First-principles data

[PBEsol] aluminum nitride AlN: elastic-constant Debye temperature TD = 917.5 K; vs measured: Debye temperature = 1150 K (wurtzite)
[SCAN] calcite LuBO3 (space group R-3c, No. 167) (remark: doubtful: it includes the strain energy of another functional's geometry): heat of formation = -3.4 eV/atom
[PBEsol] Ti4C3N (space group Pm-3m, No. 221): volume = 10 A^3/atom
[SevenNet-0 (machine-learned potential)] hafnium niobium carbide HfNbC2 (space group R-3m, No. 166) (remark: without LO-TO splitting): highest-frequency Γ mode without LO–TO splitting = 640 1/cm
[PET-OMat-S (machine-learned potential)] zinc-blende AlP (space group F-43m), +0.5% biaxial strain in the (001) plane: average lattice thermal conductivity at 300 K = 87.92 W/m-K, κL perpendicular to c at 300 K = 88.08 W/m-K, lattice thermal conductivity parallel to c (300 K) = 87.61 W/m-K, average κL at 300 K (isotopically pure) = 87.92 W/m-K; vs measured: unstrained AlP (cubic, F-43m): thermal conductivity = 92 W/(m K); unstrained AlP (zincblende, F-43m): thermal conductivity = 90 W/(m K) (298 K)
[PET-OMat-S (machine-learned potential)] CdBeSSe (space group P3m1, No. 156) (remark: without LO-TO splitting): highest-frequency Γ mode without LO–TO splitting = 560 1/cm
[r2SCAN] AlB2-type VB2 (space group P6/mmm) (remark: without LO-TO splitting): highest-frequency Γ mode without LO–TO splitting = 937 1/cm
[PBEsol] NiSi3P4 (space group I-42m, No. 121), (001) in-plane biaxial strain of +1% (remark: without LO-TO splitting): highest-frequency Γ mode without LO–TO splitting = 492 1/cm
[MACE-MPA-0 (machine-learned potential)] SnSi3 (space group Fmm2), +1% biaxial strain in the (001) plane: ΔE vs. the undeformed cell = 1.396 meV per atom, mean biaxial stress (tension positive) = 0.876 GPa
[PET-OMAD-S (machine-learned potential)] Ru-Cu-Al compound RuCuAl (space group F-43m, No. 216): volume = 15 A^3/atom
[PET-OMAD-S (machine-learned potential)] AgNi2Sn (space group Fm-3m): Hill-averaged shear modulus GH = 32.96 GPa, VRH Young's modulus = 92.17 GPa, elastic constant C11 = 159.8 GPa, elastic constant C12 = 146.2 GPa, elastic constant C44 = 80.19 GPa, Poisson's ratio (Voigt–Reuss–Hill average) = 0.398
[PBEsol] Ca2ZnN2 (space group I4/mmm), at 4 GPa: lattice parameter a = 3.486 angstrom, cell parameter along the c axis = 12.32 angstrom, mass per unit volume = 3.851 g/cc, avg. NN distance rNN = 2.025 angstrom, shortest Ca–neighbor distance in the first coordination shell = 2.351 angstrom, distance from calcium to the furthest atom in its first coordination sphere = 2.472 angstrom; vs measured: Ca2ZnN2 (I4/mmm) at ambient pressure: a = 3.583, c = 12.658 Å (diffraction)
[r2SCAN] tetragonal BaO2 (space group I4/mmm, No. 139): computed direct gap Eg,dir = 2.743 eV
[PBEsol] scandium indium aluminum nitride ScInAlN3 (space group P3m1, No. 156), +3% [0001] uniaxial strain (remark: without LO-TO splitting): highest-frequency Γ mode without LO–TO splitting = 647 1/cm
[PBEsol] indium nitride InN, +1.2% [11-20] uniaxial strain: volume = 15 A^3/atom; vs measured: unstrained InN (P63mc): volume = 15.39 Å³/atom (diffraction)
[PBEsol] rutile SnO2 (space group P42/mnm, No. 136), (001) in-plane biaxial strain of +1.5%: lowest zone-center optical phonon frequency (negative if imaginary) = 116.8 1/cm, average lattice thermal conductivity at 300 K = 36.25 W/m-K, κL perpendicular to c at 300 K = 28.79 W/m-K, lattice thermal conductivity parallel to c (300 K) = 51.16 W/m-K, average κL at 300 K (isotopically pure) = 38.23 W/m-K; vs measured: unstrained SnO2 (P42/mnm): thermal conductivity = 30.3 W/(m K) (ceramic, 311 K, 98% SnO2, bulk density 6.62 g/cm3), thermal conductivity = 98 W/(m K) (along c, 300 K); unstrained SnO2 (rutile, P42/mnm): thermal conductivity = 55 W/(m K) (in the basal plane)
[PET-OMAD-S (machine-learned potential)] Ag-Pb compound AgPb (space group P4/mmm, No. 123): volume = 23 A^3/atom
[PBEsol+D3] hexagonal Li3P (space group P63/mmc, No. 194), (0001) in-plane biaxial strain of +2%: ΔE vs. the undeformed cell = 4.432 meV per atom, mean biaxial stress (tension positive) = 2.431 GPa
[LDA] CuAu-type In0.5Ga0.5P: conduction-band effective mass = 0.09 m0; vs measured: In0.5Ga0.5P (alloy, F-43m): electron mass = 0.092 m_e (film, optically detected cyclotron resonance)
[PBE] 2H-CuInO2: computed band-gap energy = 0.3 eV
[optB88-vdW] body-centered cubic Ta, (001) in-plane biaxial strain of -1.5%: volume = 18 A^3/atom; vs measured: unstrained Ta (Im-3m): volume = 18.01 Å³/atom (diffraction)
[PBE] alpha-MoB2 (space group P6/mmm), at 10 GPa: lowest zone-center optical phonon frequency (negative if imaginary) = 306.6 1/cm
[PET-OMat-S (machine-learned potential)] yttrium nickel antimonide YNiSb (space group F-43m, No. 216) (remark: doubtful): average lattice thermal conductivity at 300 K = 8.083 W/m-K, average κL at 300 K (isotopically pure) = 8.308 W/m-K; vs measured: thermal conductivity = 2.3 W/(m K) (300 K, lattice part)
[r2SCAN] GaBP2 (space group P3m1, No. 156): heat of formation = -0.2 eV/atom